compound, space group, theory, remark, calculated energy band gap [eV], measured
PbTi₂O₆ (lead titanium oxide), Pbcn, r2SCANh, -, 3.17, -
Y₅Hg₂Te₂ (yttrium mercury telluride), Cmce, r2SCAN+rVV10, -, 0.00, -
CNGS, P321, HSE, -, 5.41, -
Fe-Co-Ga compound FeCo₆Ga₅, Cmmm, r²SCAN, -, 0.00, -
hexagonal barium aluminate, P6₃, HSE, -, 5.85, "optical gap 6.5 eV (roughly, at 10 K, by ultraviolet excitation spectroscopy, on a powder)"
K₂LiAlAs₂ (potassium lithium aluminum arsenide), Ibam, an optimally tuned hybrid with spin-orbit coupling, -, 2.77, -
La₂FeRhSi₂ (lanthanum iron rhodium silicide), P4̄m2, r²SCAN, -, 0.00, -
HgCd2S3, Imm2, r²SCAN, -, 0.91, -
Fe2Ni5Ga, Fmmm, r²SCAN, -, 0.00, -
BiMg2O4, C2/m, HSE, -, 0.48, -
Ba2OTe, P4/nmm, HSEsol, -, 1.37, "band gap 2.93 eV (single crystal, optical absorption edge)"
Bi₄(P₂Se₆)₃, P1̄, HSE, -, 2.04, -
Ca₃MgSe₄ (calcium magnesium selenide), P4/mmm, HSE, -, 2.94, -
LiDyO₂ (lithium dysprosium oxide), Pnma, r2SCAN0, 4f levels left out, 7.46, -
HfGeTe₄, Cmc2₁, HSE06+D3, -, 0.59, band gap 0.6 eV (UV-vis-NIR absorption)
CsGdBeTe3, Cmcm, HSE, -, 2.06, -